First-principles data

| Crystal | Symmetry | Method | Volume [Å³/atom] | experiment |
|---|---|---|---|---|
| simple cubic polonium | - | HSE06 hybrid DFT | 36.2 | volume 37.43 Å³/atom (283 K, diffraction) |
| Ti<sub>2</sub>Nb<sub>4</sub>Ni<sub>9</sub> | No. 8 | GGA-PBEsol | 12.9 | - |